PBEsol predicts that In2CaSi2 in #99 (under biaxial strain of +3% in the (001) plane) has a V/N of 28.2 Å³ per atom. PBE gives V2Ti2WC5 in #160 (under biaxial strain of +2.4% in the (0001) plane) a V/N of 10.1 Å³ per atom. PBE predicts that Ga2BAs3 in #156 has a V/N of 20.4 Å³ per atom. PBE+D3(BJ) predicts that cuprite Cu2O has a V/N of 12.9 Å³ per atom. In the lab, Cu2O (Pn-3m) shows a volume of 12.96 Å³/atom (diffraction).